| formula | space group | system | functional | remark | result | measured |
|---|---|---|---|---|---|---|
| Ta₂O₅ | Pmmn, #59 | -1% uniaxial strain parallel to [100] | WC | - | computed band gap 2.07 eV | Ta2O5 (phase not stated): band gap 4.0 eV (n-type) |
| paraelectric BaAl₂O₄ | - | (0001) plane strained biaxially by +1.2% | HSE06 | - | strain perpendicular to the (0001) plane -0.490 % | - |
| AlPd₃ | Pm3̄m, #221 | - | r2SCAN | - | ρ 9.883 g/cm3; average nearest-neighbor distance ⟨dNN⟩ 2.740 angstrom; unit cell dimension a 3.875 angstrom; average distance from the Al site to its 12 nearest neighbors 2.740 angstrom | - |
| Pd₅PbP | P4/mmm, #123 | - | HSE06 | doubtful: it includes the strain energy of another functional's geometry | heat of formation -0.61 eV per atom | - |
| C₃H₈ClNO₄ | P2₁/c, #14 | - | HSE06+D3 | - | minimum distance from N to its nearest neighbors 1.024 angstrom; maximum distance from N to its first-shell neighbors 1.030 angstrom | - |
| PbZn₃Se₃Te | Imm2, #44 | constrained to the CdZn₃Se₃Te lattice | HSE06 | - | average nearest-neighbor distance ⟨dNN⟩ 2.517 angstrom; average distance from the Pb site to its 4 nearest neighbors 2.852 angstrom | - |
| Pb3CdTe4 | R-3m | -2.4% biaxial strain in the (0001) plane | HSE06 | - | electron effective mass m* 0.18 m_e | - |
| LiVBr4 | P2/m | spins parallel | HSE06 | - | maximum site-projected spin moment 1.869 Bohr magnetons | - |
| hexagonal Gd2O3 | P-3m1 | +0.5% biaxial strain in the (10-10) plane | optB86b-vdW+U+SOC | - | maximum site-projected spin moment 6.801 Bohr magnetons; max. abs. orbital moment on a single atom 0.008 Bohr magnetons | - |
| LiIBr₂ | P6₃/mmc, #194 | - | r2SCAN | - | V/N 31.3 Å³ per atom | - |
| Ba2Ca2ZnCd | Amm2 | - | PET-OMat-S (machine-learned potential) | without LO-TO splitting | highest-frequency Γ mode without LO–TO splitting 154 cm-1 | - |
| La₂Ni₄Sb₂CN | C2/m, #12 | - | r2SCAN | - | V/N 16.6 Å³ per atom | - |
| Zr₂PbP | P6₃/mmc, #194 | (101̄0) plane strained biaxially by -1.5% | r2SCAN | - | V/N 21.7 Å³ per atom | - |
| V₅Se₄ | I4/m, #87 | P = 12 GPa | OFR2 | - | computed band gap 0.00 eV | - |
| C₄H₁₂I₄N₂ | P1̄, #2 | P = 1.5 GPa | PBEsol | - | lowest ω_opt(Γ) (< 0 if imaginary) 45.06 cm-1 | - |
| Ca2B2SiO7 | P-421m | +2% uniaxial strain along [100] | PBE0 | - | computed band gap 8.32 eV | - |
| Ti₅Ni₃Pd₃Al | Imm2, #44 | P = 6 GPa | PBEsol | - | density of electronic states g(E) within roughly 0.4 eV on either side of the Fermi level 1.042 states/eV per atom | - |
| Fe6GaGe | P4/mmm | -1.5% biaxial strain in the (001) plane | rSCAN | - | density of electronic states g(E) within roughly 0.2 eV on either side of the Fermi level 0.428 states/eV per atom; spin polarization near EF 11.22 %; maximum site-projected spin moment 2.617 Bohr magnetons; E_strain 2.725 meV per atom; mean biaxial stress (tension positive) -2.723 GPa | - |
| SnS₂ | R3̄m, #166 | (101̄0) plane strained biaxially by +1% | HSE06+D3(BJ) | - | computed band gap 2.21 eV | SnS2 (P-3m1): band gap 2.1 eV (n-type) |
| SnTaO3 | C2 | +1.6% biaxial strain in the (100) plane | PET-OMat-S (machine-learned potential) | - | V/N 17.7 Å³ per atom | unstrained SnTaO3 (Pm-3m): volume 11.68 Å³/atom (diffraction) |
| Mg₂MoSe₅ | Cmcm, #63 | P = 15 GPa | PET-MAD-S 1.6 (machine-learned potential) | - | V/N 18.6 Å³ per atom | - |
| Fe₄PtNi₅ | C2/m, #12 | - | BEEF-vdW | - | density of electronic states g(E) within roughly 0.2 eV on either side of the Fermi level 0.744 states/eV per atom; spin polarization near EF -58.66 %; maximum site-projected spin moment 2.780 Bohr magnetons | - |
| C₃H₃BrN₂O₃ | P2₁/m, #11 | P = 6 GPa | CAM-B3LYP | - | computed band gap 6.78 eV | - |
| TiRh | P4/mmm, #123 | - | LDA | doubtful: the average over energy may be far from the value at the Fermi level itself, and can even change the other way | density of electronic states g(E) within roughly 0.2 eV on either side of the Fermi level 1.226 states/eV per atom | - |
| CsRbNaYCl₆ | F4̄3m, #216 | (001) plane strained biaxially by -2.4% | r2SCAN | doubtful | hole eff. mass (directional harmonic avg.) 1.651 m_e | - |
| PbSb₂O₆ | P3̄1m, #162 | uniaxially strained by +1.5% along [11̄00], zero transverse strain | PBEsol | - | computed band gap 1.83 eV | PbSb2O6 (P-31m): optical gap 3.54 eV (taking the edge as indirect, at an unstated temperature, by diffuse reflectance, on a powder) |
| CuIn2Bi | R3m | +1.2% biaxial strain in the (0001) plane | HSE06 | - | density of electronic states g(E) within roughly 0.2 eV on either side of the Fermi level 0.348 states/eV per atom; mean magnitude of the group velocity on the Fermi surface 10.81 10⁵ m/s | - |
| Fe₁₄CoCd | Cmmm, #65 | (001) plane strained biaxially by +2.4% | r2SCAN | - | maximum distance from Fe to its first-shell neighbors 3.161 angstrom; strain perpendicular to the (001) plane -1.833 % | - |
| Ga4AlBAs6 | P3m1 | -2% biaxial strain in the (11-20) plane | r2SCAN0 | - | computed min. direct gap 1.453 eV | - |
| ScPt₅In₂ | I4/mmm, #139 | (001) plane strained biaxially by -0.75% | LDA | - | density of electronic states g(E) within roughly 0.2 eV on either side of the Fermi level 0.295 states/eV per atom | - |
| TbPtC₂ | Amm2, #38 | +2% uniaxial strain parallel to [100] | HSE12s | - | net magnetic moment μ 1.54 μB/atom | - |
| NiCoSn4 | I422 | - | WC | - | computed band gap 0.00 eV | - |